First-principles data

| Formula | Symmetry | Case | Functional | Remark | Result | measured |
|---|---|---|---|---|---|---|
| SnMg<sub>4</sub>Se<sub>2</sub>STe<sub>2</sub> | Pm | - | SCAN | doubtful | electron effective mass m* 0.28 m0 | - |
| CaPd6In6 | C2/m | neutral Ca-on-In antisite (6-fold site), 26-atom cell, from the pure elements | BEEF-vdW | doubtful: it includes the strain energy of another functional's geometry | ΔE<sub>f</sub> 0.1 eV | - |
| Sc<sub>2</sub>C | P-3m1 | Sb<sub>Sc</sub> defect, 1 out of 18 | HSE06 hybrid DFT | - | density of electronic states g(E) within roughly 0.4 eV on either side of the Fermi level 0.513 states/eV per atom | - |
| ZrCd3 | Pm-3m | (111) surface, 15.0 Å film | TM | doubtful: it includes the strain energy of another functional's geometry | surface energy γ 1.4 J/m2 | - |
| Al<sub>4</sub>TaTi | Cmcm | (0 1 0) slab, film thickness 6.1 Å | HSE06 hybrid DFT | - | density of electronic states g(E) within roughly 0.2 eV on either side of the Fermi level 0.359 states/eV per atom | - |
| V<sub>2</sub>Zr<sub>3</sub>Ge<sub>3</sub> | P6<sub>3</sub>/mcm | neutral Zr<sub>i</sub> defect, 32-atom supercell, elemental reference states | DFT-LDA | doubtful: it includes the strain energy of another functional's geometry | ΔE<sub>f</sub> 2.5 eV | - |
| Al<sub>16</sub>Ni<sub>7</sub>Ti<sub>6</sub> | Fm-3m | neutral V<sub>Al</sub> defect (12-fold site), 29-atom simulation cell | v2-sregTM | - | density of electronic states g(E) within roughly 0.4 eV on either side of the Fermi level 0.466 states/eV per atom | - |
| Al<sub>3</sub>InBAs<sub>5</sub> | R3m | - | HSE06 hybrid DFT | doubtful: the gap is so narrow that the bands may be inverted | electron effective mass m* 0.11 m0 | - |
| PdRb<sub>2</sub>H<sub>4</sub> | I4/mmm | (1 0 0) slab, film thickness 9.0 Å | SOGGA | doubtful: it includes the strain energy of another functional's geometry | surface energy γ 0.2 J/m2 | - |
| K4AuBr2Cl | P2/m | - | r2SCAN meta-GGA | - | average volume per atom 35 Å³ per atom | - |
| NiCo<sub>4</sub>Ru | Amm2 | (0 1 0) slab, film thickness 7.5 Å | r2SCAN meta-GGA | - | density of electronic states g(E) within roughly 0.2 eV on either side of the Fermi level 0.801 states/eV per atom; DOS spin polarization near E<sub>F</sub> -52.55 %; largest local magnetic moment (spin contribution) 2.186 μ_B | - |
| NbP4 | C2/c | - | PET-OMAD-S (machine-learned potential) | - | ΔE<sub>f</sub> -0.4 eV/atom | - |
| HfZrC2 | P3m1 | Ti substituting for Zr (site 2 of 3), 1 in 9 | r2SCAN meta-GGA | - | density of electronic states g(E) within roughly 0.4 eV on either side of the Fermi level 0.132 states/eV per atom | - |
| RbVO3 | Pbcm | (010) surface, 5.7 Å film | HSE06 hybrid DFT | - | theoretical bandgap energy 4.6 eV | bulk RbVO3 (Pbcm): band gap 3.1 eV (powder, 295 K, diffuse reflectance) |
| orthorhombic MnNiCo₆B₄ | Amm2, no. 38 | - | mBEEF | - | theoretical bandgap energy 0.0 eV | - |
| Al<sub>3</sub>NbTi<sub>2</sub> | P-3m1 | (11-20) slab, film thickness 9.0 Å | r2SCAN meta-GGA | - | density of electronic states g(E) within roughly 0.2 eV on either side of the Fermi level 0.824 states/eV per atom | - |
| ScYMg<sub>14</sub> | P4/mmm | In<sub>Mg</sub> defect (next to 8 Mg), doped with 3.57% indium | LDA (VWN)+SOC | - | density of electronic states g(E) within roughly 0.4 eV on either side of the Fermi level 0.542 states/eV per atom | - |
| Cu2SnS2Se | Cmc21 | (110) surface, 5.8 Å film | PET-OMat-S (machine-learned potential) | - | surface energy γ 0.4 J/m2 | - |
| La3Ir7Cu2 | C2/m | neutral Ir vacancy (7-fold site), 36-atom cell, from the pure elements | HSE06 hybrid DFT | doubtful: it includes the strain energy of another functional's geometry | ΔE<sub>f</sub> 1.6 eV | - |
| hexagonal CdTe | - | Zn<sub>Cd</sub> defect, 1 out of 18 | PBEsol+D3(BJ) | - | theoretical widest band gap in the vicinity of the Fermi level 0.705 eV; theoretical occupied-unoccupied gap 0.705 eV | CdTe (P63mc): band gap 1.47 eV (film, UV-Vis absorption) |
| InZnScY | F-43m | (1 1 0) slab, film thickness 7.5 Å | HSE06 hybrid DFT | - | density of electronic states g(E) within roughly 0.2 eV on either side of the Fermi level 0.711 states/eV per atom | - |
| CuRh<sub>5</sub> | C2/m | (1 0 0) slab, film thickness 11.9 Å | r2SCAN meta-GGA | - | surface energy γ 2.6 J/m2 | - |
| InIr<sub>2</sub>Mg | Fm-3m | (1 1 0) slab, film thickness 6.7 Å | DFT (PBEsol) | - | density of electronic states g(E) within roughly 0.2 eV on either side of the Fermi level 0.793 states/eV per atom | - |
| Mo<sub>3</sub>W<sub>2</sub>Ta | P4/mmm | Ti<sub>Ta</sub> defect, 1 out of 4 | r²SCAN-L | doubtful: it includes the strain energy of another functional's geometry | substitution energy -0.1 eV | - |
| Sc<sub>10</sub>As<sub>3</sub>Se<sub>3</sub> | P31m | neutral V<sub>Sc</sub> defect (5-fold site), 48-atom simulation cell | HSE06 hybrid DFT | - | density of electronic states g(E) within roughly 0.4 eV on either side of the Fermi level 0.536 states/eV per atom | - |
| GaCu<sub>2</sub>Zr | P6<sub>3</sub>/mmc | - | DFT (PBEsol) | - | elastic constant C<sub>33</sub> 236.2 GPa; elastic constant C<sub>44</sub> 66.08 GPa; ν (Hill average) 0.302; speed of sound (longitudinal, polycrystalline) 5.364 km s⁻¹; polycrystalline transverse sound velocity 2.855 km s⁻¹; Debye temperature (elastic) 386.4 K | - |
| AuCu2GaTe4 | Amm2 | - | r²SCAN+SOC | - | theoretical bandgap energy 0.0 eV | - |
| LuAu3 | Pmmn | (100) surface, 4.9 Å film | r2SCAN meta-GGA | - | work function 4.3 eV | - |
| SrSO<sub>2</sub> | Aea2 | - | r2SCAN meta-GGA | - | ΔE<sub>f</sub> -2.1 eV/atom | - |
| Pd<sub>7</sub>Pt<sub>3</sub> | C2/m | (1 0 0) slab, film thickness 6.9 Å | r²SCAN+SOC | doubtful: it includes the strain energy of another functional's geometry | surface energy γ 2.0 J/m2 | - |
| BiSnCuAu | P3m1 | (11-20) slab, film thickness 6.5 Å | r2SCAN meta-GGA | - | surface energy γ 0.7 J/m2 | - |
| Ta3NbP4 | Pmm2 | neutral P vacancy (site 3 of 4), 32-atom cell | r²SCAN+rVV10 | - | density of electronic states g(E) within roughly 0.4 eV on either side of the Fermi level 0.272 states/eV per atom | - |